DFT results

When bulk PbS0.5Se0.5 (alloy, Fm-3m) is measured, the band gap is 0.33 eV (300 K). DFT (LDA) predicts that ordered PbS₀.₅Se₀.₅(100) (space group P4/nmm) (4.2 Å thick) has a calculated energy gap of 1.45 eV.
DFT-PBEsol gives the (110) surface plane of tetrataenite (FeNi) (7.0 Å thick) a density of states within about 0.2 eV of the Fermi energy of 1.024 states/eV per atom, a spin polarization near the Fermi level of -68.85 % and a largest on-site spin moment of 2.882 μB.